First-principles data

GGA-PBEsol gives a (001) film of AgCuSn (approximately 13 Å thick) a unit-cell parameter a of 3.977 angstrom, a mean nearest-neighbour (NN) spacing of 2.692 angstrom and a vertical distance between the top and bottom atoms of 11.21 angstrom. GGA-PBEsol gives Al replacing Si (site 5 of 5) in GeSi₇Ti₈ [P2/m, #10] (site fraction 1/14) a unit-cell parameter a of 7.597 angstrom, a lattice parameter b of 3.649 angstrom, a length of lattice vector c of 8.288 angstrom, a doped-site bond distance d_avg, averaged over the 12 nearest neighbours of 2.737 angstrom and a relative change in mean atomic volume of 0.331 %. GGA-PBEsol predicts that Fe replacing Cu in Al₄CuW [Cmme, #67] (site fraction 1/6) has a unit-cell parameter a of 5.309 angstrom, a lattice parameter b of 8.804 angstrom, a length of lattice vector c of 8.654 angstrom, a doped-site bond distance d_avg, averaged over the 10 nearest neighbours of 2.533 angstrom and a relative change in mean atomic volume of 2.502 %. GGA-PBEsol gives GeSiW [I4mm, #107] a unit-cell parameter a of 3.255 angstrom, a length of lattice vector c of 8.009 angstrom, a crystallographic density Dx of 11.14 g cm⁻³, a mean nearest-neighbour (NN) spacing of 2.629 angstrom and a minimum nearest-neighbour distance of 2.627 angstrom. GGA-PBEsol gives In₃Lu [Pm-3m, #221] a unit-cell parameter a of 4.510 angstrom, a crystallographic density Dx of 9.400 g cm⁻³, a mean nearest-neighbour (NN) spacing of 3.189 angstrom and a minimum nearest-neighbour distance of 3.189 angstrom. In experiments on it, a = 4.553 Å (diffraction). GGA-PBEsol predicts that Al substituting for Pt in PtPd2NiSi2 [P-4m2] (1 in 4) has a unit-cell parameter a of 3.908 angstrom, a length of lattice vector c of 5.714 angstrom, a doped-site bond distance d_avg, averaged over the 10 nearest neighbours of 2.652 angstrom and a relative change in mean atomic volume of 0.707 %. r²SCAN gives Si replacing N (site 1 of 6) in AlIn₅N₆ [P3m1, #156] (site fraction 1/18) a unit-cell parameter a of 3.497 angstrom, a length of lattice vector c of 17.30 angstrom, a doped-site bond distance d_avg, averaged over the 4 nearest neighbours of 2.475 angstrom and a relative change in mean atomic volume of 3.511 %. GGA-PBEsol gives N replacing O (site 2 of 3) in GeO₆Si₂ [C2, #5] (doped with 16.7% nitrogen) a unit-cell parameter a of 8.844 angstrom, a lattice parameter b of 4.878 angstrom, a length of lattice vector c of 5.502 angstrom, a doped-site bond distance d_avg, averaged over the 2 nearest neighbours of 1.767 angstrom and a relative change in mean atomic volume of 1.073 %. GGA-PBE predicts that In substituting for Zn in Cu2ZnSnS4 [I-42m] (1 in 4) has a unit-cell parameter a of 5.532 angstrom, a length of lattice vector c of 10.97 angstrom, a doped-site bond distance d_avg, averaged over the 4 nearest neighbours of 2.518 angstrom and a relative change in mean atomic volume of 2.607 %. PBE+D3(BJ) gives Tl replacing Cd in CdH₂O₂ [P-3m1, #164] (site fraction 1/9) a unit-cell parameter a of 3.584 angstrom, a length of lattice vector c of 4.589 angstrom, a doped-site bond distance d_avg, averaged over the 6 nearest neighbours of 2.443 angstrom and a relative change in mean atomic volume of 1.894 %. GGA-PBEsol gives Ge₂Si₅ [C2/m, #12] a unit-cell parameter a of 6.729 angstrom, a lattice parameter b of 3.885 angstrom and a length of lattice vector c of 22.28 angstrom. GGA-PBEsol predicts that Fe replacing Si (6-fold site) in cubic N₄Si₃ (doped with 16.7% iron) has a unit-cell parameter a of 7.799 angstrom, a doped-site bond distance d_avg, averaged over the 6 nearest neighbours of 1.931 angstrom and a relative change in mean atomic volume of 1.266 %. GGA-PBEsol gives AsIn [I-4m2, #119] (ε_biaxial = -1.5%, strain plane (001)) a unit-cell parameter a of 4.243 angstrom and a length of lattice vector c of 6.186 angstrom. GGA-PBE gives double perovskite CuO₆Sr₂W a unit-cell parameter a of 5.446 angstrom, a length of lattice vector c of 8.667 angstrom, a crystallographic density Dx of 6.700 g cm⁻³, a mean nearest-neighbour (NN) spacing of 2.087 angstrom and a mean interatomic distance between strontium and its 8 nearest neighbouring atoms of 2.693 angstrom. In experiments on it, a = 5.429, c = 8.416 Å (300 K, neutron powder diffraction). PBE+D3(BJ) gives HfS₂Se₂Sn [P2/m, #10] a unit-cell parameter a of 5.907 angstrom, a lattice parameter b of 3.702 angstrom, a length of lattice vector c of 6.469 angstrom, a crystallographic density Dx of 6.097 g cm⁻³, a mean nearest-neighbour (NN) spacing of 2.606 angstrom and a lattice parameter β (conventional cell) of 91.75 degrees. GGA-PBEsol gives As replacing O (site 6 of 6) in MoO₁₂W₃ [P4, #75] (site fraction 1/24) a unit-cell parameter a of 5.308 angstrom, a length of lattice vector c of 8.231 angstrom, a mean distance between the dopant and the closest atom of 2.463 angstrom and a relative change in mean atomic volume of 7.166 %. GGA-PBE gives Hf replacing La in CsCl-type HgLa [Pm-3m, #221] (site fraction 1/16) a unit-cell parameter a of 3.888 angstrom, a doped-site bond distance d_avg, averaged over the 8 nearest neighbours of 3.126 angstrom and a relative change in mean atomic volume of -1.953 %. GGA-PBE predicts that HfO₄Si [P6₃mc, #186] has a unit-cell parameter a of 5.834 angstrom and a length of lattice vector c of 9.505 angstrom. GGA-PBEsol gives BeCd₂Te₃ [P3m1, #156] a unit-cell parameter a of 4.372 angstrom and a length of lattice vector c of 10.89 angstrom. PBE+D3(BJ) gives Te replacing Se (next to 2 Sn and 1 Zr) in Se₄SnZr [P2/m, #10] (site fraction 1/16) a unit-cell parameter a of 5.994 angstrom, a lattice parameter b of 3.788 angstrom, a length of lattice vector c of 6.768 angstrom, a doped-site bond distance d_avg, averaged over the 3 nearest neighbours of 2.916 angstrom and a relative change in mean atomic volume of 1.732 %. GGA-PBE gives AlGa₄P₅ [Imm2, #44] a unit-cell parameter a of 3.895 angstrom, a lattice parameter b of 19.46 angstrom, a length of lattice vector c of 5.500 angstrom, a crystallographic density Dx of 3.671 g cm⁻³, a mean nearest-neighbour (NN) spacing of 2.381 angstrom and a mean interatomic distance between phosphorus and its 4 nearest neighbouring atoms of 2.383 angstrom. GGA-PBE predicts that pyrite-type CdSe₂ has a unit-cell parameter a of 6.747 angstrom, a crystallographic density Dx of 5.847 g cm⁻³, a mean nearest-neighbour (NN) spacing of 2.550 angstrom and a minimum nearest-neighbour distance of 2.398 angstrom. Experiment gives it a = 6.615 Å (pyrite type, high-pressure phase). r²SCAN predicts that As₃Cl₃Cs₄ [Cm, #8] has a unit-cell parameter a of 10.34 angstrom, a lattice parameter b of 9.021 angstrom, a length of lattice vector c of 9.515 angstrom, a crystallographic density Dx of 3.393 g cm⁻³, a mean nearest-neighbour (NN) spacing of 3.070 angstrom and a lattice parameter β (conventional cell) of 108.0 degrees. GGA-PBE gives Ag₃Al [Pm-3m, #221] a unit-cell parameter a of 4.093 angstrom.